Q: What does PET-OMAD-S (machine-learned potential) give for rock-salt SrSe in Fm-3m?
A: The volume per atom is 29.7 Å³/atom.
Measurements on it find a volume of 30.23 Å³/atom (diffraction).

Task: estimate the optB88-vdW result for zinc-blende ZnS in F-43m ((001) plane strained biaxially by -1.5%).
Answer: volume per atom 19.8 Å³/atom
As measured, unstrained ZnS (F-43m) has a volume of 20.51 Å³/atom (diffraction).

Task: estimate the WC result for rhombohedral YLiS<sub>2</sub> in R-3m.
Answer: volume per atom 19.8 Å³/atom

Task: estimate the r2SCAN result for TaNbC in P3m1.
Answer: volume per atom 14.0 Å³/atom

Q: What does r2SCAN give for orthorhombic Ti<sub>3</sub>ZrN<sub>4</sub> in Cmmm?
A: The volume per atom is 10.2 Å³/atom.

Q: What does WC give for rock-salt NaF ((001) plane strained biaxially by +0.5%)?
A: The volume per atom is 12.6 Å³/atom.
When unstrained NaF (Fm-3m) is measured, the volume is 12.49 Å³/atom (341 K, diffraction).

Task: estimate the PBE result for orthorhombic MoW<sub>2</sub>Ta in Pmmm.
Answer: volume per atom 16.5 Å³/atom

Task: estimate the r2SCAN result for rock-salt NaCl in Fm-3m (+0.75% biaxial strain in the (001) plane).
Answer: volume per atom 22.2 Å³/atom
As measured, unstrained NaCl (Fm-3m) has a volume of 22.42 Å³/atom (295 K, diffraction).

Task: estimate the PBEsol result for half-Heusler NiYSb ((001) plane strained biaxially by +3.6%).
Answer: volume per atom 21.7 Å³/atom
In the lab, unstrained NiYSb (F-43m) shows a volume of 20.96 Å³/atom (diffraction).

Q: What does LDA give for tetragonal Al<sub>2</sub>GaN<sub>3</sub> in I4/mmm ((100) plane strained biaxially by -1.5%)?
A: The volume per atom is 8.3 Å³/atom.

Task: estimate the r2SCAN result for hexagonal AuLaGe in P6<sub>3</sub>mc (external pressure of 2 GPa).
Answer: volume per atom 23.4 Å³/atom
Experimentally, AuLaGe (P63mc) at ambient pressure has a volume of 23.45 Å³/atom (diffraction).

Task: estimate the RPBE+D3 result for hcp Cd in P63/mmc (-1.5% biaxial strain in the (10-10) plane).
Answer: volume per atom 23.2 Å³/atom
When unstrained Cd (P63/mmc) is measured, the volume is 21.59 Å³/atom (diffraction).